Q: What does HSE give for tetragonal BiOI [P4/nmm]?
A: The computed smallest direct gap is 2.60 eV.
When it is measured, the smallest direct gap is 1.94 eV (298 K, optical absorption).

Q: What does r²SCAN give for CaMg2Al20 [P3m1]?
A: The magnetic moment per atom is 0.00 Bohr magnetons per atom.

Q: What does VASP (PBE-TS) give for AlAsO$_{4}$ in the laumontite (LAU) framework at 3 bar and 380 K (5% Cl2 in N2, emptied to 0.02 bar)?
A: The working capacity ΔN is 0.332 mmol/g.

Task: estimate the DFT code (PBE) result for the −1.9%-strained heterostructure on GaN with an 8 ML nitride barrier ordered Al/Al/Al/Ga/Al/Al/Ga/Al, Ti on top and In incorporated in channel monolayer 2 (remark: planes in order from the GaN).
Answer: sheet density 14.0 10¹²/cm², average barrier height 1.38 eV, depth of the electron gas 3.80 Å and intersubband spacing 0.988 eV

Task: estimate the HSE result for Sn-doped HfO$_{2}$ (isolated dopant, Δμ(O) = −1 eV) (remark: Fermi level 2 eV below the conduction edge).
Answer: ΔE$_{f}$ 0.587 eV

Task: estimate the r²SCAN result for Rh$_{3}$ScLa$_{2}$ [Immm].
Answer: formation enthalpy -0.78 eV per atom

Q: What does r2SCAN-D4 geometry with van der Waals radii give for the +1% strained MOF Ni(pyz)2ZrF$_{6}$?
A: The pore-limiting diameter is 3.07 Å.

Task: estimate the HSE result for InYBa$_{2}$Se$_{5}$ [Cmc2$_{1}$].
Answer: computed smallest direct gap 2.04 eV
In the lab, it shows a band gap of 2.31 eV (powder, diffuse reflectance).

Q: What does r²SCAN give for scheelite-type ZrSiO$_{4}$?
A: The hole self-trapping energy is 0.44 eV and the depth of the in-gap state of the self-trapped hole is 1.43 eV.

Task: estimate the r2SCAN+rVV10 result for TlBF$_{6}$ (100) [Pnma].
Answer: semi-local DFT ionization potential (IP) 10.44 eV and semilocal EA 6.85 eV

Q: What does r2SCAN+rVV10 give for Ni$_{4}$Y$_{4}$I [P$\bar{3}$m1]?
A: The volumetric mass density is 5.80 g/cm3, the cohesive energy is 4.77 eV per atom and the density of states at the Fermi level is 0.988 per eV per atom.

Q: What does VASP (PBEsol) give for BAs–15% BP solid solution with 10^18.82 cm⁻³ Be doping, grown at 900 °C (anion share 0.33)?
A: The log₁₀ of the free-hole density n$_{h}$ in cm⁻³ is 18.82, the log10 of the solubility limit in cm⁻³ is 19.80 and the dopant chemical potential relative to saturation is -0.412 eV.